Computed values

- bare Cu(111) surface relative to amorphous Al₂O₃ with 7.2 OH nm⁻², initial uptake of tetrakis(dimethylamido)zirconium with no inhibitor, under 10 Pa of precursor: transition-state theory on optB88-vdW//r²SCAN+rVV10 (no better than guessing on published processes) (remark: r2SCAN+rVV10 missed its lab check on sticking probabilities; first steps on ideal surfaces, not a film's selectivity; one patch of a glass that a learned potential made; the slab has a lower form; this approach missed its lab check on selectivity; uptake on Cu(111) may be too high) log10[uptake rate on Cu(111) / uptake rate on Al₂O₃] at 150 °C 0.0, log10[uptake rate on Cu(111) / uptake rate on Al₂O₃] at 250 °C -0.1, log10[uptake rate on Cu(111) / uptake rate on Al₂O₃] at 350 °C -0.9
- scandium silicide Sc₅Si₃ (P6₃/mcm, no. 193): optB88-vdW//rev-vdW-DF2 formation energy from the elements -0.8 eV per atom; vs observed: formation enthalpy -719.1 kJ/mol (solute-solvent drop calorimetry at 1473 K)
- gas-phase dissociative ionization e⁻ + ZnMe2(py) → ZnMe(py) + CH3⁺ + 2 e⁻, py: pyridine: B2GP-PLYP-D3(BJ)//ωB97X-D3(BJ) (remark: not checked against measurements) minimum energy thermochemically required for the reaction at 0 K 12.80 eV
- O vacancy with 2 added F atoms near the amorphous Al₂O₃/amorphous In₃GaZn₂O₈ interface, 2.6 Å deep in a-In₃GaZn₂O₈, measured from interface 1: HSE06 (remark: one site in one model) total spin magnetisation in charge state 0 0.00 μ_B